orthorhombic tantalum niobium oxide TaNbO5(1 0 0) surface (Pmn2_1), 9.6-Å-thick slab | HSE06@PBE | calculated minimum direct energy gap: 4.191 eV
trigonal cadmium zinc oxide CdZnO2(11-20) surface (P3m1), 10.1-Å-thick slab | r2SCAN | calculated minimum direct energy gap: 0.973 eV
orthorhombic cesium iodide CsI3(0 0 1) surface (Pnma), 5.0-Å-thick slab | PBEsol | calculated minimum direct energy gap: 2.194 eV; vs measured: bulk CsI3 (Pnma): band gap = 1.79 eV (single crystal)
calcium telluride CaTe, slab model of the (110) surface, ~9 Å thick, outermost Ca replaced by Cd | HSE06 | calculated minimum direct energy gap: 0.989 eV
rhombohedral indium gallium zinc oxide InGaZnO4(11-20) surface (R3m), 8.3-Å-thick slab | revPBE+D3(BJ) | calculated minimum direct energy gap: 1.660 eV; vs measured: bulk InGaZnO4 (R-3m): band gap = 3.27 eV (powder, optical gap)
trigonal Zn4SSe2Te (P3m1) | r2SCAN+rVV10 | calculated minimum direct energy gap: 0.878 eV
Ga4AlP2As3 (I-4m2), (100) surface, 7.9 Å film | PBE | calculated minimum direct energy gap: 1.439 eV
monoclinic indium gallium aluminum arsenide InGaAlAs3(0 1 0) surface (Cm), 6.2-Å-thick slab | PBE | calculated minimum direct energy gap: 0.917 eV
monoclinic Sb4Se3Te3 (Cm), 2D sheet, 3-layer slab | LDA | calculated minimum direct energy gap: 0.163 eV
ZnSiN2 (P3m1), (11-20) surface, 4.6 Å film | PBEsol | calculated minimum direct energy gap: 1.169 eV
orthorhombic indium gallium nitride InGa2N3(1 0 0) surface (Cmc2_1), 9.9-Å-thick slab | WC | calculated minimum direct energy gap: 1.361 eV
hexagonal lithium silver fluoride LiAgF2(11-20) surface (P6_3/mmc), 7.3-Å-thick slab | HSE06@PBE | calculated minimum direct energy gap: 3.583 eV
rhombohedral GeSe(11-20) surface, 15.7-Å-thick slab | HSE06@PBE | calculated minimum direct energy gap: 0.954 eV; vs measured: bulk GeSe (orthorhombic layered, Pnma): smallest direct gap = 1.21 eV (300 K, photoreflectance)
rhombohedral indium gallium selenide InGaSe2 (R3m) | HSE06@PBE | calculated minimum direct energy gap: 0.962 eV
orthorhombic Ge2TeSe (Pmc2_1), 2D sheet, 2-layer slab | PBE0@PBE (remark: doubtful: the cells may differ in a second way, such as a distortion that only some of them made, so their differences needn't come from the stated change) | calculated minimum direct energy gap: 1.546 eV
monoclinic Ga2S3 (Cc), (010) surface, 6.6 Å film | PBE | calculated minimum direct energy gap: 2.040 eV; vs measured: bulk Ga2S3 (α, monoclinic, Cc): optical gap = 3.44 eV